Calculated properties

## ZrPtS4 (C2/m), -0.75% biaxial strain in the (100) plane
PET-OMat-S+D3(BJ) (machine-learned potential) results
volume: 20.0 Å³ per atom

## wurtzite SZn (P63mc, no. 186), +2% biaxial strain in (0001), no Poisson relaxation
HSE06@PBE results
calculated band gap: 3.03 eV
experiment: unstrained SZn (2H, P63mc): band gap 3.91 eV (2 K, gap at Gamma)

## WS3 (tungsten sulfide) (P6/mmm, no. 191), P = 2 GPa
GFN1-xTB (tight binding) results
volume: 27.0 Å³ per atom

## Eu-Y-Ni-Ga compound EuY2Ni9Ga6 (P6/mmm, no. 191)
PBE+U results
largest spin moment on one atom: 6.730 μB

## HfZrO4 (hafnium zirconium oxide) (I41/a, no. 88), +2% (001) biaxial strain
PBE results
energy relative to the unstrained cell: 14.42 meV/atom
mean in-plane stress, positive in tension: 10.07 GPa

## AgCl (silver chloride) (Pm-3m, no. 221)
PBE+D3(BJ) results
energy relative to the rocksalt structure: 94.09 meV/atom

## Ni3Cu4 (C2/m), +1% uniaxial strain along [010]
PBE results
largest spin moment on one atom: 0.175 μB

## GeMgO5Ti (Amm2, no. 38), +1.2% (010) biaxial strain
PBEsol results
remark: doubtful
hole mass (harmonic mean over directions): 1.135 m_e

## AgCuAl2S4 (I-4)
PBE+D3 results
hole mass (harmonic mean over directions): 0.857 m_e

## BiSbSe4Sn, nanosheet
PBE results
mean in-plane Young's modulus of the sheet: 80.98 N/m

## Hf2ZrGeSi2N8 (C2)
vdW-DF-cx results
remark: doubtful: the differences between the cells may be largely numerical noise or rounding
electron effective mass: 0.63 electron masses

## hexagonal GeO2
PBE results
volume: 14.3 Å³ per atom
experiment: volume 13.53 Å³/atom (diffraction)

## MgZn7O8 (magnesium zinc oxide) (Pm, no. 6), +0.8% (010) biaxial strain
rigid-ion Morse (force field) results
energy relative to the unstrained cell: 0.732 meV/atom
mean in-plane stress, positive in tension: 1.297 GPa

## HfTi2MoN4 (hafnium titanium molybdenum nitride) (P4/mmm, no. 123)
PBEsol results
formation energy: -1.53 eV per atom

## LiLaSnP2 (Pmmm)
PET-OMAD-S (machine-learned potential) results
remark: without LO-TO splitting
highest zone-center phonon: 322 cm⁻¹

## alpha-quartz O2Si (P3221, no. 154)
rigid-ion Morse (force field) results
shear modulus (Hill average): 40.73 GPa
Young's modulus (Hill average): 90.07 GPa
elastic constant C11: 86.59 GPa
elastic constant C12: 8.89 GPa
elastic constant C13: 11.80 GPa
elastic constant C33: 106.4 GPa
experiment: shear modulus 45 GPa (quartz, isotropic polycrystalline average), Young's modulus 76 GPa (quartz, single crystal, whisker, along whisker axis), C11 86.6 GPa (quartz, single crystal), C12 7 GPa (quartz, single crystal, 293 K), C13 11.93 GPa (α-quartz), C33 107.2 GPa (α-quartz, 298 K, constant electric field)